{"formula": "Cs2AgInCl6 double perovskite", "sg": "Fm-3m, #225", "xc": "PET-OMAD-S (machine-learned potential)", "remark": "without LO-TO splitting", "highest Γ-point phonon frequency [cm-1]": 272, "measured": "highest zone-centre phonon 298 cm⁻¹ (powder, Raman spectroscopy)"}
{"formula": "C54 TiSi2", "sg": "Fddd, #70", "case": "uniaxial strain ε = -1.5% along [010]", "xc": "PBEsol", "volume per atom [Å³/atom]": 13.6, "measured": "unstrained TiSi2 (Fddd): volume 14.14 Å³/atom (diffraction)"}
{"formula": "InBNSb", "sg": "R3m", "xc": "PBEsol", "elastic stiffness c33 [GPa]": 213.0, "elastic stiffness c44 [GPa]": 32.60, "isotropic Poisson ratio (VRH)": 0.291, "longitudinal wave speed cL in a polycrystal [km s⁻¹]": 5.002, "transverse sound velocity vt of the polycrystalline aggregate [km s⁻¹]": 2.718, "Debye temperature (elastic) [K]": 350.1}
{"formula": "half-Heusler ScNiSb", "case": "external pressure of 5 GPa", "xc": "LDA (VWN)", "calculated Eg^dir [eV]": 1.378}